{"formula": "Sn2TiO4", "sg": "P42/mbc", "case": "+4.5% biaxial strain in the (001) plane, other dimensions held", "experimental value": "Sn2TiO4 (P42/mbc): optical gap = 1.5 eV (roughly, the onset of the photovoltage, at an unstated temperature, by surface photovoltage spectroscopy, on a powder)", "xc": "PBE0", "calculated band gap [eV]": 2.97}
{"formula": "Co-Ru compound CoRu7", "sg": "Fm-3m", "case": "on the lattice of CoNi7", "xc": "HSE06", "calculated band gap [eV]": 0.00}
{"formula": "ZrS2Br2", "sg": "C2/m", "xc": "OFR2", "calculated band gap [eV]": 1.54}
{"formula": "RbBrI6", "sg": "R-3m", "case": "on the lattice of KBrI6", "xc": "LDA", "calculated band gap [eV]": 0.73}
{"formula": "Hf-W-Al-Ga compound Hf2WAl2Ga", "sg": "C2/m", "case": "+2.25% shear strain between [001] and [010]", "xc": "r²SCAN", "calculated band gap [eV]": 0.00}
{"formula": "ScSeCl7", "sg": "P1", "case": "on the lattice of AlSeCl7", "xc": "GW (G₀W₀@r2SCAN)", "calculated band gap [eV]": 5.28}
{"formula": "V3IrGaTe8 (vanadium iridium gallium telluride)", "sg": "R3m", "xc": "HSE06", "calculated band gap [eV]": 0.00}
{"formula": "LiCaLuF6 (lithium calcium lutetium fluoride)", "sg": "P3", "case": "+1.6% uniaxial strain along [1-100]", "xc": "HSE06", "calculated band gap [eV]": 10.20}